Simulation summary

Co6NiPd in C2/m, no. 12 was studied in r²SCAN, where its ρλ figure of merit along the worst transport axis equals 9.13 ×10⁻¹⁶ Ω m² and its spin polarisation of the current equals 59 %. Within r²SCAN, AcO6ScTe in P312, no. 149 is found to have an average QTAIM atomic volume of Sc of 8.4 Å^3, an average QTAIM atomic volume of Ac of 22.9 Å^3, an average QTAIM atomic volume of Te of 8.4 Å^3 and an average QTAIM atomic volume of O of 15.5 Å^3. BMgPt3 in R-3m, no. 166 was studied in r²SCAN, where its 450 nm reflectance equals 56 %, its 550 nm reflectance equals 54 %, its 633 nm reflectance equals 56 % and its 650 nm reflectance equals 57 %. Within r²SCAN, CrRuZn2 in P4mm is found to have an elastic constant C11 of 210 GPa, an elastic constant C12 of 108 GPa, an elastic constant C13 of 129 GPa, an elastic constant C33 of 178 GPa, an elastic constant C44 of 109 GPa and an elastic constant C66 of 123 GPa. Within r²SCAN, Cd3O4Yb in Cmmm, no. 65 is found to have a real part of the dielectric function at 633 nm of 2.4 and an imaginary dielectric function ε2(633 nm) of 0.69. CsH2InO8P2 in P2_1/c, no. 14 was studied in r²SCAN, where its avg. Bader charge (Cs) equals 0.91 e, its avg. Bader charge (In) equals 2.14 e, its avg. Bader charge (H) equals 0.65 e, its avg. Bader charge (P) equals 3.88 e and its avg. Bader charge (O) equals -1.51 e. Within r²SCAN, CuNNi3 in Pm-3m, no. 221 is found to have a modulus of elasticity in shear of 80.8 GPa, a Young's modulus E of 216 GPa, a Poisson's ratio of 0.34, a density of 8.30 g/cm³, a bulk modulus (K) of 219 GPa and an AU of 0.60. Heusler AlCo2Hf was studied in r²SCAN, where its Co spin moment magnitude (with SOC) equals 1.17 Bohr magnetons. Ni9SiTi2 in P4/mmm, no. 123 was studied in r²SCAN, where its Fermi-level DOS projected onto Ti 3d orbitals (per eV per Ti atom) equals 0.13, its Fermi-level DOS projected onto Ni 3d orbitals (per eV per Ni atom) equals 0.13 and its Fermi-level DOS projected onto Si 3p orbitals (per eV per Si atom) equals 0.25. Cu3F5O in Pc, no. 7 was studied in r²SCAN, where its energy separation to the next valence band of the same spin equals 0.01 eV. Within r²SCAN, La12Co5Zn in Immm is found to have a distance between the nearest lanthanum and cobalt atoms of 2.53 Å and a distance between the nearest lanthanum and zinc atoms of 3.44 Å. C12H14Cu3I3N4S in P-1 was studied in r²SCAN+rVV10, where its elastic constant C24 equals 6.2 GPa, its elastic constant C25 equals -2.0 GPa, its elastic constant C26 equals -4.5 GPa, its elastic constant C34 equals 3.4 GPa, its elastic constant C35 equals 1.2 GPa and its elastic constant C36 equals -3.0 GPa. AuTa3 in P4/mmm, no. 123 was studied in r²SCAN, where its 450 nm reflectance equals 51 %, its 550 nm reflectance equals 50 %, its 633 nm reflectance equals 59 % and its 650 nm reflectance equals 61 %. BiIrTi6 in Pm-3, no. 200 was studied in r²SCAN, where its formation enthalpy equals -0.37 eV per atom. CdP2O6 in C2/c was studied in r²SCAN shifted to the HSE06 gap, where its direct optical absorption onset E_onset at 1 μm⁻¹ equals 6.93 eV, its calculated offset of the absorption onset above the band gap equals 0.79 eV, its direct optical absorption onset E_onset at 10 μm⁻¹ equals 7.78 eV, its optical absorption coefficient for vertical transitions at a wavelength of 589 nm equals 0.00 per μm and its ideal solar conversion efficiency of a 0.5 micron thick PV cell without phonon-assisted absorption equals 0.0 %. Within r²SCAN, NiPt2Sc3 in P4/mmm, no. 123 is found to have a colour parameter L* of 72, a CIELAB a* (+ red, − green) of 6, a b* (CIELAB color) of 21 and a chroma (C*ab) of 22. La2Ni3Si2 in C2/m, no. 12 was studied in r²SCAN, where its volume equals 17.9 Å³ per atom. As measured, La2Ni3Si2 (P21/c) has a volume of 18.65 Å³/atom (293 K, diffraction). YbPt2 in Fd-3m was studied in r²SCAN, where its Fermi-level DOS projected onto Yb 5d orbitals (per eV per Yb atom) equals 0.44, its Fermi-level DOS projected onto Yb 4f orbitals (per eV per Yb atom) equals 1.37 and its Fermi-level DOS projected onto Pt 5d orbitals (per eV per Pt atom) equals 0.65. Within r²SCAN+rVV10 shifted to the HSE06 gap, TmSCl in Pmmn is found to have a long-wavelength limit of the optical refractive index n∞ of 2.08, an ε∞ of 4.34, a real part of the complex refractive index at 589 nm of 2.16, a zero-frequency electronic birefringence Δn(0) of 0.170, a birefringence (λ = 589 nm) of 0.212 and a reciprocal dispersive power of 20. Within r²SCAN+rVV10, Cd2SSe2Zn in Cmc2_1, no. 36 is found to have an electron effective mass along c of 0.13 m_0, a me* along a of 0.13 m_0 and an electron effective mass along the b axis of 0.14 m_0. Within r²SCAN+U, FeNbO4 in Pna21 is found to have a formation enthalpy of -2.45 eV per atom. AlRh2Y2 in Immm, no. 71 was studied in r²SCAN, where its Fermi-level DOS projected onto Y 4d orbitals (per eV per Y atom) equals 0.52, its Fermi-level DOS projected onto Rh 4d orbitals (per eV per Rh atom) equals 0.30 and its Fermi-level DOS projected onto Al 3p orbitals (per eV per Al atom) equals 0.54. K3PaF7 in Cm was studied in HSE06, where its calculated electronic band gap equals 2.90 eV. RbCu2IBr2 in P21/m was studied in r²SCAN+rVV10, where its volume equals 28.3 Å³ per atom. Within r²SCAN, Sc3Au4Zn2Ga2 in P-3m1 is found to have a principal component of the electric field gradient at the zinc site of 1.02 ×10²¹ V/m², a (Vxx − Vyy)/Vzz at the Zn site of 0.00, an absolute value of eQV_zz/h at the zinc nucleus of 3.02 MHz, a highest pure quadrupole resonance frequency of zinc of 0.906 MHz, a principal component of the electric field gradient at the gallium site of 9.69 ×10²¹ V/m² and a (Vxx − Vyy)/Vzz at the Ga site of 0.00. Cu2Ga3Mg3 in Cmcm, no. 63 was studied in r²SCAN, where its σ_abs/V for a small spherical nanoparticle in water at λ = 400–700 nm equals 12 μm²/μm³ and its σ_abs/V for a small spherical nanoparticle in water at λ = 700–1350 nm equals 2.9 μm²/μm³. Within r²SCAN+rVV10, NbS2 in R-3m is found to have a reflectance trough wavelength of 420 nm and a R_min at the reflectivity dip of 17 %. Within r²SCAN, YP2 in P21/c is found to have a principal component of the electric field gradient at the yttrium site of -4.80 ×10²¹ V/m² and a (Vxx − Vyy)/Vzz at the Y site of 0.59. AuPd9V2 in P4/mmm, no. 123 was studied in r²SCAN, where its total magnetic moment per atom equals 0.00 μB/atom. Ba2NiH4 in C2/c was studied in r²SCAN, where its n-type DOS effective mass equals 1.2 m_0, its conduction band effective density of states Nc at 300 K equals 3.5e+19 per cm³, its energy of the next conduction band above the lowest one equals 0.01 eV, its effective mass of holes equals 2.7 m_0, its hole density-of-states effective mass equals 3.5 m_0 and its NV (300 K) equals 1.7e+20 per cm³. rhombohedral antimony(III) selenide was studied in r²SCAN+rVV10, where its Sb 5s electron count per atom (filled states) equals 1.9, its DOS-weighted average of E − E_VBM over occupied Sb 5s states equals -8.81 eV, its Sb 5p electron count per atom (filled states) equals 2.5, its Se 4p electron count per atom (filled states) equals 4.4 and its DOS-weighted average of E − E_VBM over occupied Se 4p states equals -3.19 eV. FeBr3 (ferric bromide) in R-3, no. 148 was studied in r²SCAN+U+rVV10, where its me* equals 5.80 m_0.